crystal, symmetry, case, functional, remark, result, experimental value
tetragonal strontium niobium zirconium oxide Sr2NbZrO6, "P4/mmm, #123", -, GGA-PBEsol, -, density of states within about 0.2 eV of the Fermi level 0.212 states/eV per atom, -
rhombohedral barium iridium manganese oxide Ba3IrMn2O9, "R3m, #160", biaxially strained by -4.5% in the (0001) plane, RPBE, -, largest spin moment on one atom 2.471 μB, -
27R-SiC, R3m, +2% uniaxial strain along [1-100], DFT-LDA, -, hole mass (harmonic mean over directions) 0.592 m_e, "unstrained SiC (alpha, wurtzite, P63mc): hole mass = 1 m_e (300 K)"
beta-nickel monoaluminide, -, under 4 GPa pressure, PET-MAD-S 1.6 (machine-learned potential), -, volume 11.4 Å³/atom, NiAl (Pm-3m) at ambient pressure: volume = 11.96 Å³/atom (diffraction)
Sn2HgSeTe2, P3m1, -, PET-OMat-S (machine-learned potential), doubtful: the cell is unstable against strain in DFT, elastic constant C11 51.20 GPa; elastic constant C12 39.46 GPa; elastic constant C13 36.57 GPa; elastic constant C33 55.57 GPa; elastic constant C44 -5.64 GPa, -
ZrRuGe2Si2, C2, -, r²SCAN+rVV10, -, volume 15.2 Å³/atom, -
ScAlN2, R-3m, -, mBJ, -, calculated smallest direct gap 3.427 eV, -
trigonal selenium, "P3_121, #152", -, HSE06@PBE, -, calculated smallest direct gap 1.076 eV, smallest direct gap = 1.95 eV (at an unstated temperature)